Simulation summary

Crystal	Space group	Theory	Volume [Å³ per atom]	lab value
zinc-blende GaN	F-43m, no. 216	r2SCAN+rVV10	11.3	GaN (P63mc): volume = 11.52 Å³/atom (diffraction)